According to GGA-PBE, TiSiO₄ (titanium orthosilicate) (I4̄) (-0.5% isotropic strain within the (110) plane) (remark: doubtful: differences from other cells or methods may come from unequal k-meshes, smearings or other settings) has an electron effective mass of 3.94 m_e.
At the rigid-ion Morse (force field) level, Ba3ZrSn2O9 (P4/mmm) shows a bulk modulus of 163 GPa.
At the MACE-MPA-0 (machine-learned potential) level, A-type yttrium oxide (+3% isotropic strain within the (112̄0) plane) shows a volume of 14 Å³/atom. As measured, unstrained Y2O3 (Ia-3) has a volume of 14.91 Å³/atom (diffraction).
At the GGA-PBEsol level, InN (indium nitride) (-0.75% isotropic strain within the (0001) plane) shows a strain normal to the (0001) plane of 0.592 %.
At the r²SCAN level, BiSbSe3 (R3m) (remark: doubtful: the gap is so narrow that the bands may be crossed or inverted) shows a calculated smallest direct gap of 0.143 eV.
At the RPBE level, Hf₂ScLaO₇ (C2) (remark: doubtful: it includes the strain energy of another functional's geometry) shows a formation energy of -3.3 eV/atom.
According to GGA-PBE, Ru₂LaSi₂ (I4/mmm) has a volume of 18 Å³/atom.
At the GGA-PBEsol level, 8H-zinc sulfide shows a static dielectric constant of 9. In experiments on ZnS (phase not stated), the static permittivity is 8.37 (298 K, at 10 kHz).